compound  space group  method  calculated electronic band gap [eV]  experiment
triclinic InVO4  P-1  HSE  3.7  -
cubic K2HfF6  Fm-3m  HSE  9.3  -
orthorhombic Zr3CdO  Cmcm  r²SCAN  0.0  -
orthorhombic AgAlO2  -  HSE  2.4  band gap = 2.83 eV